Simulation summary

compound & space group & method & formation enthalpy [eV per atom] & experiment \\
\hline
CsLiMgO2 & C2/m & DFT (PBEsol) & -1.94 & - \\
MoCo3 & Pmmn & optPBE-vdW & -0.05 & MoCo3 (P63/mmc): formation enthalpy -21.2 kJ/mol (298 K, solid-electrolyte emf data) \\